Computed values

When 3R-WS2 (space group #160) (pressurized to 0.5 GPa) is calculated with r²SCAN, the computed smallest direct gap is 2.023 eV. In experiments on WS2 (3R, R3m) at ambient pressure, the smallest direct gap is 2.06 eV (77 K, A exciton transition energy, exciton binding not added). We ran HSE06@PBE on Bi2Te3 (space group #166) (biaxially strained by -1.5% in the (0001) plane) and found that its computed smallest direct gap is 0.599 eV. Measurements on unstrained Bi2Te3 (R-3m) find a smallest direct gap of 0.18 eV. When MgCdZnS3 (space group #156) (biaxially strained by -1.2% in the (0001) plane) is calculated with HSE06@PBE, the computed smallest direct gap is 2.565 eV. We ran HSE06@PBE on AlCl3 (space group C2/m) (at 4 GPa) and found that its computed smallest direct gap is 6.391 eV. When Ge3Si3N8 (space group #5) (biaxially strained by +2.4% in the (010) plane) is calculated with PBE0@PBE, the computed smallest direct gap is 4.732 eV. When orthorhombic SrZrO3 (space group #62) (under uniaxial strain of -3% in the [010] direction) is calculated with PBE0@PBE, the computed smallest direct gap is 6.407 eV. We ran vdW-DF-C09 on 2H-WSe2 (biaxially strained by +2.4% in the (0001) plane) and found that its computed smallest direct gap is 1.296 eV. In the lab, unstrained WSe2 (P63/mmc) shows a smallest direct gap of 1.69 eV (0 K, reflectance of the A exciton). We ran HSE06 on PbGe2SiO8 (space group P3m1) and found that its computed smallest direct gap is 3.022 eV. We ran BLYP on InGa3P2As2 (space group #25) (biaxially strained by -0.5% in the (001) plane) and found that its computed smallest direct gap is 0.686 eV. When GeSi13 (space group R3) is calculated with LDA, the computed smallest direct gap is 1.403 eV. We ran r2SCAN+rVV10 on HfSi6C7 (space group #160) and found that its computed smallest direct gap is 1.565 eV. We ran HSE06 on ScAlN2 (space group Pna21) and found that its computed smallest direct gap is 3.852 eV.